Pb4Ga4GeS12 [P-421c, tetragonal], (001) biaxial strain, ε_∥ = +3.6%, ε_⊥ = 0; PBEsol (remark: without LO-TO splitting); maximum zone-center phonon frequency (no LO-TO splitting): 375 cm-1
C26H18Se2 [P-1], at 2 GPa; rVV10 (remark: without LO-TO splitting); maximum zone-center phonon frequency (no LO-TO splitting): 3169 cm-1
Hg5Mg2Te7 [R-3m, rhombohedral]; PET-OMat-S (machine-learned potential) (remark: without LO-TO splitting); maximum zone-center phonon frequency (no LO-TO splitting): 221 cm-1
SnGeSi2O8 [P3]; rigid-ion Morse (force field) (remark: without LO-TO splitting); maximum zone-center phonon frequency (no LO-TO splitting): 1071 cm-1
PuS [Pm-3m, cubic]; vdW-DF2 (remark: without LO-TO splitting); maximum zone-center phonon frequency (no LO-TO splitting): 127 cm-1
Ta7Cr [Pmmm, orthorhombic]; MACE-MPA-0 (machine-learned potential) (remark: without LO-TO splitting); maximum zone-center phonon frequency (no LO-TO splitting): 220 cm-1
epsilon-FeSi [P213, cubic]; PET-OMat-S (machine-learned potential) (remark: without LO-TO splitting); maximum zone-center phonon frequency (no LO-TO splitting): 467 cm-1; vs observed: highest zone-centre phonon = 466 cm⁻¹ (cubic, single crystal, 20 K, infrared reflectivity with Kramers-Kronig analysis)
MgIrF6 [R-3]; PBEsol (remark: without LO-TO splitting); maximum zone-center phonon frequency (no LO-TO splitting): 648 cm-1
β-BaHfP2O8; MACE-MPA-0+D3(BJ) (machine-learned potential) (remark: without LO-TO splitting); maximum zone-center phonon frequency (no LO-TO splitting): 1151 cm-1
Ta8Ru3Zn [P4/mmm, tetragonal]; MACE-MPA-0 (machine-learned potential) (remark: without LO-TO splitting); maximum zone-center phonon frequency (no LO-TO splitting): 181 cm-1
In3B4N6As [R3m]; PET-MAD-S 1.6 (machine-learned potential) (remark: without LO-TO splitting); maximum zone-center phonon frequency (no LO-TO splitting): 1255 cm-1
Y4SnTe4 [C2/m, monoclinic]; MACE-MPA-0 (machine-learned potential) (remark: without LO-TO splitting); maximum zone-center phonon frequency (no LO-TO splitting): 157 cm-1
La3Pb4 [Immm]; MACE-MPA-0 (machine-learned potential) (remark: without LO-TO splitting); maximum zone-center phonon frequency (no LO-TO splitting): 120 cm-1
La6Co2Pt [P-31m, trigonal]; SevenNet-0 (machine-learned potential) (remark: doubtful: it relaxed to a cell whose proportions differ from the given one's by over 8%; without LO-TO splitting); maximum zone-center phonon frequency (no LO-TO splitting): 119 cm-1
NiAu5Ag2 [I4/mmm, tetragonal]; SevenNet-0 (machine-learned potential) (remark: without LO-TO splitting); maximum zone-center phonon frequency (no LO-TO splitting): 137 cm-1
CeCu2Si2 [I4/mmm, tetragonal], at 8 GPa; PBEsol (remark: without LO-TO splitting); maximum zone-center phonon frequency (no LO-TO splitting): 479 cm-1